Calculated properties

In3GaP4 (space group I-42m) by HSE06 -> computed minimum vertical gap between the valence and conduction bands 1.62 eV, computed band gap with SOC 1.58 eV, ρ 4.61 g cm⁻³, formation energy with respect to competing phases 12 meV per atom; vs experiment: In0.75Ga0.25P (P63mc): band gap = 1.6 eV (nanostructure, 10 K, photoluminescence assigned to band-to-band emission)
Na2NiC6 (space group P4/mmm) by HSE06 (remark: without LO-TO splitting) -> highest-frequency Γ mode without LO–TO splitting 2107 cm-1
rhombohedral Ru₃RhSb₉Te₃ (space group #146) by r2SCAN -> modulus of elasticity in shear 64 GPa, elastic modulus 158 GPa
monoclinic U₂Mn₂C₃(311̄) (space group #12) by r2SCAN -> E_surf 1.50 J m⁻²
cubic Sm₂RhAg (space group #225) by r2SCAN -> volume per atom 22.9 A^3/atom
trigonal TiMo₂(101̄1) (space group #164) by r2SCAN -> E_surf 2.76 J m⁻²
tetragonal CdAs₂ (space group #92) by HSE06 -> computed electronic band gap 1.53 eV; vs experiment: CdAs2 (tetragonal, I4122): band gap = 1.0 eV
PtS2 (space group R-3m) by r²SCAN+D4 -> ρ 7.18 g cm⁻³, formation energy with respect to competing phases 7 meV per atom; vs experiment: PtS2 (hexagonal, P-3m1): density = 7.85 g/cm³ (298 K)
monoclinic RhIrSb₂Se₂ (space group #4) by Meep, on r²SCAN with the gap of HSE06 -> wire-grid extinction ratio (ER) at λ = 365 nm 56.0 dB, transmission of the wire grid at 365 nm 59 %
fluorite-type CuAl2 (space group Fm-3m), (111) surface by r2SCAN -> vacuum work function 4.43 eV
orthorhombic IrPtGa₃ (space group #30) by r2SCAN -> ρ 12.60 g cm⁻³, crystal binding energy relative to isolated atoms 4.82 eV/atom, DOS at the Fermi level 0.103 per eV per atom
triclinic Ti₅WO₁₃ (space group #2) by r2SCAN -> ρ 5.15 g cm⁻³, formation energy with respect to competing phases 23 meV per atom, crystal binding energy relative to isolated atoms 6.69 eV/atom
chalcopyrite CuAlTe₂ by r2SCAN -> ρ 5.24 g cm⁻³, formation energy with respect to competing phases -37 meV per atom, crystal binding energy relative to isolated atoms 3.43 eV/atom; vs experiment: density = 5.5 g/cm³ (chalcopyrite)
orthorhombic ScCuAu (space group #63) by phonons alone in r²SCAN, at 300 K -> r2SCAN electron mean free path at 300 K 10.1 nm
tetragonal ScBi₂ (space group #129) by r2SCAN -> volume per atom 27.9 A^3/atom
Na2AgAl3Se6 (space group C2/c) by HSE06 -> computed minimum vertical gap between the valence and conduction bands 2.92 eV
BiMnO(PO4) (space group P-1) by r²SCAN+U -> net magnetic moment μ 0.00 μB/atom
Ca2PbGeTe4 (space group Cm) by r²SCAN+rVV10 -> modulus of elasticity in shear 21 GPa, elastic modulus 54 GPa
monoclinic Zr₂TiS₃Cl₃ (space group #13) by r²SCAN+rVV10 -> ρ 3.67 g cm⁻³, formation energy with respect to competing phases 17 meV per atom, crystal binding energy relative to isolated atoms 5.28 eV/atom
Na2MgSi (space group P63/mmc), temperature: 600, bands: hse06, carriers: holes, doping: 19 by AMSET without the carriers' screening of phonons (r²SCAN's bands fitted to HSE06's, with spin-orbit coupling) -> hole mobility at 600 K (AMSET) 28 cm²/Vs, second-best-axis μp at 600 K computed with AMSET 41 cm²/Vs, POP share of the total hole scattering rate at 600 K (pure crystal) 80 %, intrinsic hole–polar-phonon scattering rate at 600 K 80.2 per ps, μh (p = 10¹⁹ cm⁻³, 600 K, AMSET) 25 cm²/Vs, electrical conductivity σ computed with AMSET for 10¹⁹ cm⁻³ hole doping at 600 K 60 S/cm
rhombohedral CsY₄BiTe₄ (space group #160) by r2SCAN -> volume per atom 33.7 A^3/atom
double perovskite Ca₃WO₆ by r²SCAN+U -> formation energy -3.06 eV/atom; vs experiment: formation enthalpy = -2930 kJ/mol (298 K, thermochemical tables)
cubic La₃Sc₂Al₃O₁₂ (space group #230), temperature: 300 by r2SCAN -> lattice thermal conductivity along the c axis at 300 K (BTE, r2SCAN) 6.98 W m-1 K-1
orthorhombic Rb₄Pt₃S₅ (space group #69), temperature: 600 by r2SCAN -> maximum directional lattice thermal conductivity at 600 K from the Boltzmann transport equation with r2SCAN 1.01 W m-1 K-1, r2SCAN-BTE orientationally averaged lattice thermal conductivity at 600 K in the isotopically pure limit 0.62 W m-1 K-1, four-phonon contribution to the total scattering rate of heat-carrying phonons at 600 K (BTE, r2SCAN) 20.8 %, Λ at κ_cum/κL = 0.5 (r2SCAN phonon BTE, 600 K) 4.8 nm, a-axis lattice thermal conductivity at 600 K (r2SCAN, phonon BTE) 0.51 W m-1 K-1, BTE-calculated b-direction phonon thermal conductivity κph at 600 K in r2SCAN 1.01 W m-1 K-1
hexagonal CaTa₄O₁₁ (space group #182) by r²SCAN+U -> ρ 7.58 g cm⁻³; vs experiment: density = 7.58 g/cm³ (directly measured density)
monoclinic In₂Si₂O₇ (space group #12) by HSE06 -> computed minimum vertical gap between the valence and conduction bands 4.82 eV, computed band gap with SOC 4.75 eV, ρ 5.01 g cm⁻³, formation energy with respect to competing phases -12 meV per atom; vs experiment: density = 5112 kg/m³
trigonal La₄O₅Te (space group #164) by r2SCAN -> computed electronic band gap 1.47 eV
cubic Fe₂CoNi (space group #225), compare: mixture by RPBE -> RPBE equilibrium volume 11.93 A^3/atom, RPBE formation energy -0.003 eV/atom, largest magnetic moment on any atom in GGA-RPBE 2.87 μ_B
rhombohedral La₄Sn₃GeO₁₄(202̄5) (space group #166) by r2SCAN (remark: may be polar) -> E_surf 1.36 J m⁻²
rhombohedral BeGa₂O₄ (space group #148), temperature: 300 by Boltzmann equation in r²SCAN -> Tr(κL)/3 at 300 K from DFT (r2SCAN) and the Boltzmann transport equation 14.15 W m-1 K-1, minimum over directions of the lattice thermal conductivity κl at 300 K from r2SCAN Boltzmann transport 11.54 W m-1 K-1, ratio of κL in the most conductive direction to that in the least conductive at 300 K (Boltzmann transport, r²SCAN) 1.68, mean relative spectral width of the phonon modes at 300 K from Boltzmann transport theory at the r²SCAN level 0.73 %, proportion of κL due to wave-like phonon tunnelling at 300 K (Boltzmann equation, r2SCAN) 4.00 %
monoclinic K₂SnSi₃As₆ (space group #15) by r2SCAN -> crystal binding energy relative to isolated atoms 3.36 eV/atom
tetragonal Tl₄CaTe₃ (space group #140), temperature: 300, bands: hse06, carriers: holes, doping: 19 by AMSET without the carriers' screening of phonons (r²SCAN's bands fitted to HSE06's, with spin-orbit coupling) -> AMSET thermopower at 300 K for 10¹⁹ cm⁻³ hole doping 98 μV/K, maximum p-type power factor at 300 K from AMSET 2.4 μW/(cm K²), peak thermoelectric power factor (PF) for holes along the most favorable axis calculated with AMSET at 300 K 2.6 μW/(cm K²), ratio of the maximum p-type power factor along the best axis to the worst-axis power factor at the same carrier concentration (AMSET, 300 K) 1.2, ZT_max (p-type, T = 300 K, κph assumed) 0.07